Computed values

[PBE+D3(BJ)] coccinite (HgI2), (001) plane strained biaxially by +2.4% (remark: doubtful): mean electronic relative permittivity = 6.486, long-wavelength refractive index (mean over directions) = 2.547; vs experiment: unstrained HgI2 (P42/nmc): refractive index = 2.7 (at 589 nm, higher of two listed values)
[RPBE+D3] cubic AlP, at a pressure of 3 GPa: mean electronic relative permittivity = 7.931, long-wavelength refractive index (mean over directions) = 2.816, birefringence (extraordinary less ordinary index) = 0.000; vs experiment: AlP (F-43m) at ambient pressure: electronic permittivity = 7.54; AlP (sphalerite, F-43m) at ambient pressure: refractive index = 3.1 (298 K, far infrared, below TO phonon (static))
[GGA-PBE] barium zirconium titanium oxide (Ba2ZrTiO6) (Fm-3m): mean electronic relative permittivity = 5.655, long-wavelength refractive index (mean over directions) = 2.378, birefringence (extraordinary less ordinary index) = 0.000
[GGA-PBEsol] lithium copper oxide (LiCu3O2) (R-3m) (remark: doubtful): mean electronic relative permittivity = 7.293, long-wavelength refractive index (mean over directions) = 2.701
[revPBE+D3(BJ)] gallium phosphide (GaP) (R-3m), (11-20) plane strained biaxially by +1% (remark: doubtful): mean electronic relative permittivity = 12.23, long-wavelength refractive index (mean over directions) = 3.498; vs experiment: unstrained GaP (F-43m): refractive index = 3.3 (at 650 nm); unstrained GaP (zincblende, F-43m): electronic permittivity = 9.04
[GGA-PBE] wurtzite AlAs, (0001) plane strained biaxially by +3% (remark: doubtful): mean electronic relative permittivity = 9.856, long-wavelength refractive index (mean over directions) = 3.139; vs experiment: unstrained AlAs (F-43m): electronic permittivity = 8.16, refractive index = 3.18 (near band-gap wavelength)
[PBE+D3(BJ)] WMoS2Se2 (P-6m2), -0.5% biaxial strain in the (0001) plane (remark: doubtful): mean electronic relative permittivity = 13.29
[PBE+D3(BJ)] ordered MoSe1.5Te0.5 (P3m1), (0001) plane strained biaxially by +0.8% (remark: doubtful): mean electronic relative permittivity = 15.67, long-wavelength refractive index (mean over directions) = 3.959
[PBEsol+D3(BJ)] hexagonal H2CdO2, (0001) biaxial strain, ε∥ = -2.4%, ε⊥ = 0: mean electronic relative permittivity = 3.683, long-wavelength refractive index (mean over directions) = 1.919, birefringence (extraordinary less ordinary index) = -0.193; vs experiment: unstrained H2CdO2 (P-3m1): refractive index = 1.7 (at 589 nm, along c)
[GGA-PBEsol] ordered GaP0.5As0.5 (P-4m2) (remark: doubtful): mean electronic relative permittivity = 12.08, long-wavelength refractive index (mean over directions) = 3.475
[GGA-PBEsol] K3SbO4 (I-43m): mean electronic relative permittivity = 2.939
[GGA-PBEsol] Hf3Ge3N8 (Imm2) (remark: doubtful): mean electronic relative permittivity = 8.904, long-wavelength refractive index (mean over directions) = 2.984
[LDA] vacancy-ordered double perovskite K2PtBr6 (Fm-3m), +3% biaxial strain in the (001) plane, other dimensions held (remark: doubtful): mean electronic relative permittivity = 4.584, long-wavelength refractive index (mean over directions) = 2.141
[r²SCAN] 6H-SiC (P6_3mc), initial space group P63mc, form 2: mean electronic relative permittivity = 6.604, long-wavelength refractive index (mean over directions) = 2.570, birefringence (extraordinary less ordinary index) = 0.039; vs experiment: electronic permittivity = 6.52 (6H), refractive index = 2.67 (α, 6H), size of the birefringence = 0.043 (6-layer polytype, at 589 nm, Thibault's sodium-light value)
[GGA-PBE] beta-GaN: mean electronic relative permittivity = 5.870, long-wavelength refractive index (mean over directions) = 2.423, birefringence (extraordinary less ordinary index) = 0.000; vs experiment: electronic permittivity = 5.35 (zinc blende, single crystal, 300 K), refractive index = 2.5 (zincblende, at 413 nm)
[GGA-PBEsol] rock-salt NaBr (Fm-3m): mean electronic relative permittivity = 2.943, long-wavelength refractive index (mean over directions) = 1.716, birefringence (extraordinary less ordinary index) = 0.000; vs experiment: electronic permittivity = 2.64 (square of refractive index), refractive index = 1.6412 (B1, at 589 nm)
[GGA-PBEsol] cubic perovskite TiSrO3: mean electronic relative permittivity = 6.357; vs experiment: electronic permittivity = 6.2 (square of refractive index)
[GGA-PBEsol] tetragonal TiBaO3: mean electronic relative permittivity = 5.876, long-wavelength refractive index (mean over directions) = 2.424, birefringence (extraordinary less ordinary index) = -0.216; vs experiment: electronic permittivity = 5.8 (from n squared), refractive index = 2.4 (average), size of the birefringence = 0.07 (single crystal)
[GGA-PBEsol] Sc2InAlN4 (Pmmm), at 10 GPa (remark: doubtful): mean electronic relative permittivity = 10.30, long-wavelength refractive index (mean over directions) = 3.210
[PBE+D3(BJ)] TiPBr (P3m1), -1.5% biaxial strain in the (0001) plane (remark: doubtful): mean electronic relative permittivity = 16.53, long-wavelength refractive index (mean over directions) = 4.066
[PBE+D3(BJ)] MoWSe2Te2 (P3m1), (0001) plane strained biaxially by +2.25% (remark: doubtful): mean electronic relative permittivity = 15.98, long-wavelength refractive index (mean over directions) = 3.998
[r²SCAN] rocksalt MgO, (111) plane strained biaxially by +1.5%: mean electronic relative permittivity = 3.018, long-wavelength refractive index (mean over directions) = 1.737, birefringence (extraordinary less ordinary index) = -0.008; vs experiment: unstrained MgO (periclase, Fm-3m): refractive index = 1.735 (at 589 nm); unstrained MgO (rocksalt, Fm-3m): electronic permittivity = 2.94
[r2SCAN+D3(BJ)-ATM] Al2Ga2PAs3 (P-4m2), (001) biaxial strain, ε∥ = +1%, ε⊥ = 0: mean electronic relative permittivity = 9.505, long-wavelength refractive index (mean over directions) = 3.083
[GGA-PBEsol] marcasite-type OsP2, +1% axial strain in the [100] direction (remark: doubtful): mean electronic relative permittivity = 18.02, long-wavelength refractive index (mean over directions) = 4.245
[GGA-PBEsol] InAlO3 (I4/mcm) (remark: doubtful): mean electronic relative permittivity = 5.274, long-wavelength refractive index (mean over directions) = 2.296
[GGA-PBE] hafnium platinum sulfide (Hf3PtS8) (R-3m) (remark: doubtful): mean electronic relative permittivity = 9.301, long-wavelength refractive index (mean over directions) = 3.050
[r²SCAN] scandium gallium aluminum nitride (ScGaAlN3) (P3m1): mean electronic relative permittivity = 5.494
[GGA-PBEsol] tin selenide (SnSe2) (I-42d), lattice fixed to that of SnS2 (remark: doubtful): mean electronic relative permittivity = 9.784, long-wavelength refractive index (mean over directions) = 3.128; vs experiment: unstrained SnSe2 (P-3m1): electronic permittivity = 9.4 (along c, infrared reflectivity), refractive index = 2.88 (along c)
[AM05] cubic perovskite AlYO3: mean electronic relative permittivity = 4.672; vs experiment: AlYO3 (orthorhombic distorted perovskite (Pbnm), Pnma): electronic permittivity = 3.625 (single crystal, along b, 300 K, spectroscopic ellipsometry)
[LDA] TiAsCl (P3m1) (remark: doubtful): mean electronic relative permittivity = 22.06
[PBE+D3(BJ)] Janus SnSSe, at a pressure of 1.5 GPa (remark: doubtful): mean electronic relative permittivity = 11.33
[r²SCAN] TiSi2C3 (I-4m2) (remark: doubtful): mean electronic relative permittivity = 9.753